Simulation summary

Q: What does DFT (PBE) give for LaTeO (#64)?
A: The ρ is 6.545 g/cm^3, the nearest-neighbor distance averaged over all atoms is 2.576 Å, the lattice parameter a is 14.27 Å, the lattice parameter b is 6.342 Å, the length of lattice vector c is 6.336 Å and the average distance between each Te atom and its closest neighbour is 2.846 Å.

Q: What does DFT (PBE) give for Pt substituting for Co in CsCl-type SiCo (Pm-3m) (1 in 16)?
A: The lattice parameter a is 2.809 Å, the mean dopant-site bond length (CN = 8) is 2.532 Å and the atomic volume change ΔΩ/Ω_0 is 2.616 %.

Q: What does PBE0 give for a neutral interstitial N atom in cubic Co3O4 (28-atom cell)?
A: The calculated largest eigenvalue gap in the neighborhood of the Fermi level is 2.533 eV, the calculated electronic gap between occupied and empty levels is 2.533 eV, the total magnetization of the cell is 1 μB and the maximum local spin moment is 2.782 μB.

Task: estimate the r2SCAN meta-GGA result for LiAl (#166) (under +2% of biaxial strain in the (111) plane).
Answer: density of states within about 0.4 eV of the Fermi energy 0.136 states/eV per atom

Q: What does CHGNet 0.3.0 (machine-learned potential) give for TaPt3 (1 0 0) (#59) (4.6 Å film)?
A: The specific surface energy is 0.84 J/m².

Q: What does DFT (PBE) give for the (11-20) surface of Li4SSe (R-3m) (10.4 Å film)?
A: The specific surface energy is 0.45 J/m².

Q: What does DFT (PBEsol) give for a film, in (111) orientation, of AuBi2 (about 8 Å thick, with Sb for the outermost Bi)?
A: The calculated energy band gap is 0.00 eV.

Q: What does PET-OMAD-S (machine-learned potential) give for neutral antisite Te on the Hf sublattice in a sheet of HfTe2 (36-atom cell, Te-rich)?
A: The defect formation energy is 0.95 eV.

Q: What does PBE0@PBE give for KF (Fm-3m)?
A: The calculated energy band gap is 8.84 eV.
In experiments on it, the band gap is 10.7 eV (rocksalt).

Task: estimate the PBE+D3(BJ) result for a free-standing 2D crystal of TaSnSe4 (#10) (1 layer).
Answer: nearest-neighbor distance averaged over all atoms 2.624 Å, height difference Δz between the highest and lowest atoms 3.143 Å, lattice parameter a 3.643 Å and lattice parameter b 6.736 Å

Task: estimate the DFT (PBEsol) result for Ag2GeS3 (#8).
Answer: calculated largest eigenvalue gap in the neighborhood of the Fermi level 0.477 eV and calculated electronic gap between occupied and empty levels 0.477 eV
In the lab, Ag2GeS3 (Cmc21) shows a band gap of 1.98 eV (optical absorption edge).

Q: What does PET-OMat-S (machine-learned potential) give for Nb substituting for V in HfVTe4 (P2/m) (1 in 4) (remark: doubtful: it includes the strain energy of another functional's geometry)?
A: The ΔE_sub is -0.37 eV.